We ran r2SCAN, against HSE06's band edges on H at an interstitial site in y-Y2Si2O7 and found that its donor ionisation energy (EC − ED) is 2.93 eV, its deepest defect transition level, from the nearer of the VBM and CBM is 2.93 eV, its acceptor ionization energy ΔEA from the valence band edge is 4.14 eV and its ΔE_form(H_i, q = +1, EF = E_VBM) for a H2 gas reservoir is -2.13 eV. When the (010) surface of HfIrCu in Cmcm is calculated with r²SCAN, the surface energy per unit area is 2.1 J/m^2. When HgCd4Te5 in I-4m2 is calculated with r2SCAN+rVV10, the formation energy per atom is -0.4 eV/atom. We ran r²SCAN on a neutral vacant C site in hafnium titanium carbide HfTiC2 in R-3m (C-rich limit) and found that its ΔEf is 0.8 eV. We ran r²SCAN on the (041) face of La-Ni-In compound La2Ni2In in Pbam (ISPIN = 1) and found that its surface energy per unit area is 0.9 J/m^2. When a neutral vacant N site in V3AsN in Cmcm is calculated with r²SCAN, the total magnetic moment difference (cell with one vacancy minus perfect cell) is 0.01 μB. We ran r2SCAN+rVV10 on the lanthanum gallium nitride La2GaN3 in C2/c and found that its theoretical direct gap Eg^dir is 2.18 eV. We ran r²SCAN on fcc Fe23B6 and found that its D_calc is 7.39 g/cm3, its decomposition energy (negative if stable) is 33 meV/atom, its crystal binding energy relative to isolated atoms is 5.10 eV/atom and its N(EF) is 0.51 per eV per atom. Experimentally, Fe23B6 (Fm-3m) has a density of 7.38 g/cm³ (cubic). When the lanthanum telluride La2Te in R-3m is calculated with r2SCAN+rVV10, the rigidity modulus is 13 GPa and the Young's modulus is 35 GPa. We ran r²SCAN on SrZrGe2O7 in C2 and found that its volume is 14 Å³/atom. We ran r2SCAN+rVV10 on the yttrium palladium silicide YPd2Si2 in I4/mmm and found that its net magnetization is 0.0 μB/atom. We ran DD-r2SCANH with spin-orbit coupling on LaAsO3 in P21/m and found that its theoretical energy band gap is 4.7 eV. We ran B3LYP on the indium gallium oxide In7Ga25O48 in Cm (ISPIN = 1) and found that its D_calc is 5.71 g/cm3. When K at an interstitial site in scandium gallium nitride ScGa7N8 in Cm is calculated with r2SCAN, against HSE06's band edges, the donor ionisation energy (EC − ED) is 0.36 eV and the deepest defect transition level, from the nearer of the VBM and CBM is 0.36 eV. When YPdSn in P-62m is calculated with r²SCAN, the ΔE for the lowest-energy site swap of two unlike atoms is 1.42 eV. We ran r²SCAN on the indium iridium oxide InIrO4 in P2/c and found that its weighted surface energy of the Wulff shape is 1.149 J/m^2, its area fraction of the dominant facet family in the Wulff shape is 31 %, its flatness of the minimum-surface-energy crystal shape is 1.19, its elongation of the equilibrium crystal habit is 1.26, its equilibrium crystal shape (ECS) sphericity Ψ is 0.91 and its formation energy of a 5 nm nanoparticle is -1.056 eV/atom. We ran r²SCAN on the Nb-Ga compound Nb3Ga in P42/n and found that its net magnetization is 0.0 μB/atom. When Hg4CdTeS4 in I-4m2 is calculated with r2SCAN+rVV10, the D_calc is 7.16 g/cm3, the decomposition energy (negative if stable) is 45 meV/atom, the crystal binding energy relative to isolated atoms is 2.20 eV/atom and the N(EF) is 0.01 per eV per atom. We ran derived from HSE06, and from the study of self-trapping (r2SCAN+rVV10, with the carrier's self-interaction removed), with any spin-orbit correction on KPb2(CO3)2F in P63/mmc and found that its theoretical bandgap with any SOC correction, minus the depth of the hole polaron level is 2.01 eV. We ran HSE06 on NaAgGa2Al8S16 in I-4m2 and found that its volume is 22 Å³/atom. We ran r²SCAN on the Ti-Mn compound TiMn3 in Cm and found that its net magnetization is 0.0 μB/atom. When the rubidium zinc antimonide Rb2Zn5Sb4 in Cmcm is calculated with r²SCAN, the volume is 27 Å³/atom. Experimentally, it has a volume of 26.49 Å³/atom (200 K, diffraction). We ran r²SCAN on the calcium aluminum silicide Ca3Al2Si2 in Immm and found that its formation energy per atom is -0.5 eV/atom. We ran vdW-DF-cx on HfGeTe4 in Cmc21 and found that its net magnetization is 0.0 μB/atom. When the (001) surface of Cu2HgSiTe2Se2 in Fmm2 is calculated with r2SCAN+rVV10 (remark: may be polar), the surface energy per unit area is 0.8 J/m^2. When the Ni-Pd compound NiPd in R-3m is calculated with r²SCAN, the maximum magnetic moment on an individual atom is 1.04 μB, the magnetisation μ0M is 0.52 T, the absolute DOS spin polarization at EF is 45 % and the energy of the lowest non-ferromagnetic order relative to the ferromagnetic state is 101 meV per magnetic atom. We ran r²SCAN on F at an interstitial site in hafnium carbide Hf2C in P-3m1 and found that its binding energy for single-F insertion is 4.16 eV, its ΔV_rel(F_i) is 1.4 Å^3 and its difference in total cell magnetic moment (with minus without one interstitial F atom) is 0.00 μB. When the (10-1) surface of Mg16ZrTi7O32 in C2 is calculated with r²SCAN, the surface energy per unit area is 2.0 J/m^2. We ran r²SCAN on T′-phase La2CuO4 and found that its maximum magnetic moment on an individual atom is 0.48 μB, its magnetisation μ0M is 0.00 T and its energy of the lowest non-ferromagnetic order relative to the ferromagnetic state is -41 meV per magnetic atom. When La2CuO4 (phase not stated) is measured, the ordered moment is 0.48 μB (powder, for Cu, 10 K, sample with Neel temperature 220 K, neutron diffraction). We ran HSE06 on cubic double perovskite Ba2YBiO6 and found that its theoretical direct gap Eg^dir is 3.97 eV. When the palladium gallium silicide Pd4GaSi in Pnma is calculated with r²SCAN, the bulk elastic modulus is 171 GPa. When Ag8V7ReF48 in R-3 is calculated with r²SCAN, the rigidity modulus is 7 GPa and the Young's modulus is 18 GPa.